First-principles data

Ba3BiAs4 [No. 71], +1.5% uniaxial strain along [001] by rVV10 => volume per atom 35 Å3/atom
Sr5O4Se [No. 12] by HSE06 => volume per atom 20 Å3/atom
TaIr2 [Cmmm], -3% uniaxial strain along [100] by r2SCAN => volume per atom 15 Å3/atom
Sr2CdO2I2 [C2/m] by vdW-DF3-opt2 => volume per atom 25 Å3/atom
Na3LaAs2 [No. 164] by r2SCAN => volume per atom 24 Å3/atom
Hf2Ti4NiSb [Pm], -1.6% biaxial strain in the (100) plane by HSE12s => volume per atom 17 Å3/atom
Pb3Zn2S2Te3 [No. 44] by PET-MAD-S 1.6 (machine-learned potential) => volume per atom 34 Å3/atom
ordered MgSe0.1S0.1Te0.8 [No. 21] by PET-OMat-S (machine-learned potential) => volume per atom 32 Å3/atom
LiHfNO [No. 59] by r2SCAN => volume per atom 11 Å3/atom
CsLiZnTe2 [I-4m2] by PET-OMAD-S (machine-learned potential) => volume per atom 30 Å3/atom
Pb4SnSe2Te3 [Imm2], +1.5% biaxial strain in the (010) plane by PBEsol => volume per atom 32 Å3/atom
RbMgBiCl6 [No. 149], at 3 GPa by PBEsol+D3(BJ) => volume per atom 26 Å3/atom
ordered In0.125Ga0.875Se0.875S0.125 [No. 156] by rev-vdW-DF2 => volume per atom 25 Å3/atom
BClBrI [No. 11] by PET-MAD-S 1.6+D3(BJ) (machine-learned potential) => volume per atom 32 Å3/atom
SiSn [P4122] by LDA => volume per atom 26 Å3/atom
ordered Rb0.5Na2.5As [No. 71], +0.5% biaxial strain in the (010) plane by r2SCAN => volume per atom 32 Å3/atom
C6H10Cl4N4Pt [No. 2], at 1.5 GPa by r2SCAN+D3(BJ)-ATM => volume per atom 11 Å3/atom [experimental value: C6H10Cl4N4Pt (P-1) at ambient pressure: volume 12.77 Å³/atom (293 K, diffraction)]
HfRh5 [No. 65], +0.5% biaxial strain in the (001) plane by HSE06 => volume per atom 15 Å3/atom
Sr2IrInO6 [No. 12], +1.5% biaxial strain in the (001) plane by PBEsol => volume per atom 13 Å3/atom
PdPtGe [P63mc] by AM05 => volume per atom 16 Å3/atom
GaAlN2 [Cm], +1.5% biaxial strain in the (100) plane by MACE-MPA-0 (machine-learned potential) => volume per atom 11 Å3/atom
SnTe2 [Pa-3] by r2SCAN => volume per atom 37 Å3/atom
Y3O [No. 182] by SevenNet-l3i5 (machine-learned potential) => volume per atom 22 Å3/atom
Ba2RuCoO6 [No. 225] by PBEsol => volume per atom 12 Å3/atom
LaY2ScP4 [No. 65] by PBEsol => volume per atom 22 Å3/atom
Ti3RuZn2 [No. 123], +1% uniaxial strain along [001] by PBEsol => volume per atom 15 Å3/atom
ordered Cd0.5Hg0.5Se0.5Te0.5 [No. 160] by PBEsol => volume per atom 32 Å3/atom
CaPdP [No. 194], -1% biaxial strain in the (10-10) plane by r2SCAN => volume per atom 20 Å3/atom
CO2-III [No. 64], at 4 GPa by PET-OMat-S+D3(BJ) (machine-learned potential) => volume per atom 12 Å3/atom [experimental value: CO2 (Pa-3) at ambient pressure: volume 14.82 Å³/atom (150 K, diffraction)]
Sr2MgCl6 [No. 12] by MS-PBEl => volume per atom 28 Å3/atom
Mn4AuC2As [No. 187] by PBEsol => volume per atom 11 Å3/atom
TaNb6WC4 [No. 156], at 4 GPa by HSE06 => volume per atom 13 Å3/atom